{"compound": "HfWTe8 (hafnium tungsten telluride)", "space_group": "P422, tetragonal", "system": "-2.25% biaxial strain in (001), no Poisson relaxation", "method": "DFT-PBE", "average DOS within approximately ±0.2 eV of the Fermi level [states/eV per atom]": 0.286, "mean in-plane stress σ∥ (positive = tensile) [GPa]": -2.394}
{"compound": "Zr2Hf2CN3", "space_group": "P-6m2, hexagonal", "method": "DFT-PBE", "average DOS within approximately ±0.2 eV of the Fermi level [states/eV per atom]": 0.246}
{"compound": "hexagonal NbB2", "system": "ε_[1-100] = +1.5%, uniaxial", "method": "WC", "average DOS within approximately ±0.2 eV of the Fermi level [states/eV per atom]": 0.338, "mean Fermi velocity ⟨vF⟩ [10⁵ m/s]": 8.099}
{"compound": "intermetallic RuCo2Cu", "space_group": "Cm, monoclinic", "system": "ε_biax = -3% in the (100) plane", "method": "DFT-PBEsol", "average DOS within approximately ±0.2 eV of the Fermi level [states/eV per atom]": 1.202, "mean Fermi velocity ⟨vF⟩ [10⁵ m/s]": 2.488, "degree of spin polarisation around EF [%]": -23.07, "largest atomic spin magnetic moment [Bohr magnetons]": 1.552}
{"compound": "intermetallic Ag3CuNi2Sn2", "space_group": "P-4m2, tetragonal", "system": "ε_[100] = +0.8%, uniaxial", "method": "BLYP", "average DOS within approximately ±0.2 eV of the Fermi level [states/eV per atom]": 0.444}
{"compound": "rhombohedral Sb", "space_group": "R-3m, rhombohedral", "system": "+1% biaxial strain in (0001), no Poisson relaxation", "method": "r²SCAN+D4", "remark": "doubtful: the k-mesh, or the interpolation on it, may be too coarse", "average DOS within approximately ±0.2 eV of the Fermi level [states/eV per atom]": 0.060}
{"compound": "NiO (nickel oxide)", "space_group": "F-43m, cubic", "system": "lattice parameters set to ZnO values", "method": "DFT-PBEsol", "average DOS within approximately ±0.2 eV of the Fermi level [states/eV per atom]": 0.885, "mean Fermi velocity ⟨vF⟩ [10⁵ m/s]": 2.284, "degree of spin polarisation around EF [%]": -64.57, "G_Hill [GPa]": 32.74, "Young's modulus E in the Hill approximation [GPa]": 88.56, "elastic constant C11 [GPa]": 126.4, "measured": "unstrained NiO (Fm-3m): shear modulus 90.8 GPa (at 298 K, from the elastic constants), Young's modulus 231.9 GPa (single crystal, 298 K)"}
{"compound": "C15 Pt2Ca", "method": "rSCAN", "average DOS within approximately ±0.2 eV of the Fermi level [states/eV per atom]": 0.640}
{"compound": "AgTe2Se", "space_group": "I4/mmm, tetragonal", "system": "ε_[001] = -4.5%, uniaxial", "method": "DFT (LDA)", "remark": "doubtful", "average DOS within approximately ±0.2 eV of the Fermi level [states/eV per atom]": 0.462, "elastic strain energy [meV/atom]": 15.78}
{"compound": "intermetallic PtCuAl2", "space_group": "P-3m1, trigonal", "method": "AM05", "average DOS within approximately ±0.2 eV of the Fermi level [states/eV per atom]": 0.396, "mean Fermi velocity ⟨vF⟩ [10⁵ m/s]": 8.631}
{"compound": "SrCo2O3 (strontium cobalt oxide)", "space_group": "Cmmm, orthorhombic", "system": "ε_biax = -1.6% in the (010) plane", "method": "DFT-PBE", "average DOS within approximately ±0.2 eV of the Fermi level [states/eV per atom]": 0.853, "degree of spin polarisation around EF [%]": -73.40, "largest atomic spin magnetic moment [Bohr magnetons]": 1.182, "elastic strain energy [meV/atom]": 2.339, "mean in-plane stress σ∥ (positive = tensile) [GPa]": -1.048}
{"compound": "ordered SnSe0.5Te1.5", "space_group": "P3m1, trigonal", "method": "DFT (LDA)", "average DOS within approximately ±0.2 eV of the Fermi level [states/eV per atom]": 0.525}
{"compound": "ordered Si0.5Ge0.5", "space_group": "P63/mmc, hexagonal", "method": "MS2", "average DOS within approximately ±0.2 eV of the Fermi level [states/eV per atom]": 0.359, "mean Fermi velocity ⟨vF⟩ [10⁵ m/s]": 11.52}
{"compound": "intermetallic Co2Cu3", "space_group": "R-3m, rhombohedral", "system": "ε_biax = +3% in the (0001) plane", "method": "DFT (LDA)", "average DOS within approximately ±0.2 eV of the Fermi level [states/eV per atom]": 1.005, "degree of spin polarisation around EF [%]": -63.05, "largest atomic spin magnetic moment [Bohr magnetons]": 1.473}
{"compound": "AgCu2Ge", "space_group": "Pm", "system": "-4.5% uniaxial strain along [010], other dimensions held", "method": "DFT-r2SCAN", "average DOS within approximately ±0.2 eV of the Fermi level [states/eV per atom]": 0.247, "σ_uniaxial (tensile > 0) [GPa]": -9.383}
{"compound": "TaWMoS6 (tantalum tungsten molybdenum sulfide)", "space_group": "P3m1, trigonal", "system": "ε_biax = +0.75% in the (0001) plane", "method": "r²SCAN+D3(BJ)", "average DOS within approximately ±0.2 eV of the Fermi level [states/eV per atom]": 0.257, "elastic strain energy [meV/atom]": 1.909, "mean in-plane stress σ∥ (positive = tensile) [GPa]": 2.168}
{"compound": "HgGaTe2 (mercury gallium telluride)", "space_group": "R-3m, rhombohedral", "method": "revPBE+D3", "remark": "doubtful", "average DOS within approximately ±0.2 eV of the Fermi level [states/eV per atom]": 0.217}
{"compound": "SnCuO2 (tin copper oxide)", "space_group": "P4mm, tetragonal", "method": "r²SCAN+D3(BJ)", "average DOS within approximately ±0.2 eV of the Fermi level [states/eV per atom]": 0.407, "mean Fermi velocity ⟨vF⟩ [10⁵ m/s]": 3.597}
{"compound": "Nd2CoO4", "space_group": "I4/mmm", "method": "DFT-PBE", "remark": "doubtful", "average DOS within approximately ±0.2 eV of the Fermi level [states/eV per atom]": 0.770, "degree of spin polarisation around EF [%]": 3.54}
{"compound": "intermetallic CaBi2Pb", "space_group": "P4/mmm, tetragonal", "system": "ε_[100] = +1%, uniaxial", "method": "WC", "average DOS within approximately ±0.2 eV of the Fermi level [states/eV per atom]": 0.582, "mean Fermi velocity ⟨vF⟩ [10⁵ m/s]": 6.809}
{"compound": "intermetallic LaBi", "space_group": "Fm-3m, cubic", "method": "DFT-r2SCAN", "average DOS within approximately ±0.2 eV of the Fermi level [states/eV per atom]": 0.093}
{"compound": "NbWS4 (niobium tungsten sulfide)", "space_group": "Cm, monoclinic", "method": "PBE+D3(BJ)", "average DOS within approximately ±0.2 eV of the Fermi level [states/eV per atom]": 0.447}
{"compound": "LaScTiBiO6", "space_group": "Pm", "method": "RPBE", "remark": "doubtful", "average DOS within approximately ±0.2 eV of the Fermi level [states/eV per atom]": 0.043}
{"compound": "cubic perovskite NbSrO3", "method": "DFT-PBEsol", "average DOS within approximately ±0.2 eV of the Fermi level [states/eV per atom]": 0.234}
{"compound": "Na2OsBr6 (sodium osmium bromide)", "space_group": "Fm-3m, cubic", "method": "DFT-PBEsol", "average DOS within approximately ±0.2 eV of the Fermi level [states/eV per atom]": 0.485, "degree of spin polarisation around EF [%]": -85.94, "largest atomic spin magnetic moment [Bohr magnetons]": 1.136}
{"compound": "Mo2Ti2CN", "space_group": "I-4m2, tetragonal", "system": "under 12 GPa", "method": "DFT-PBE", "average DOS within approximately ±0.2 eV of the Fermi level [states/eV per atom]": 0.793}
{"compound": "CoNiSn2", "space_group": "Pmc21", "system": "on the lattice of CoNiGe2", "method": "DFT-r2SCAN", "average DOS within approximately ±0.2 eV of the Fermi level [states/eV per atom]": 0.269}
{"compound": "intermetallic CuIn2Sn2", "space_group": "C2/c, monoclinic", "system": "ε_[010] = -4.5%, uniaxial", "method": "DFT-PBE", "average DOS within approximately ±0.2 eV of the Fermi level [states/eV per atom]": 0.400}
{"compound": "AlHfGeN", "space_group": "P-6m2", "system": "at 1.5 GPa", "method": "LAK", "average DOS within approximately ±0.2 eV of the Fermi level [states/eV per atom]": 0.181}
{"compound": "Ag2PdPbO4 (silver palladium lead oxide)", "space_group": "I-4m2, tetragonal", "method": "DFT-r2SCAN", "average DOS within approximately ±0.2 eV of the Fermi level [states/eV per atom]": 0.408}
{"compound": "Sr2RuNbO6 (strontium ruthenium niobium oxide)", "space_group": "I4/m, tetragonal", "system": "ε_biax = -1.5% in the (001) plane", "method": "PBEsol+D3(BJ)-ATM", "average DOS within approximately ±0.2 eV of the Fermi level [states/eV per atom]": 0.324, "degree of spin polarisation around EF [%]": -74.37, "largest atomic spin magnetic moment [Bohr magnetons]": 0.561, "elastic strain energy [meV/atom]": 5.840, "mean in-plane stress σ∥ (positive = tensile) [GPa]": -5.281}
{"compound": "In2GaSe4 (indium gallium selenide)", "system": "two-dimensional crystal", "method": "DFT-PBEsol", "average DOS within approximately ±0.2 eV of the Fermi level [states/eV per atom]": 0.419}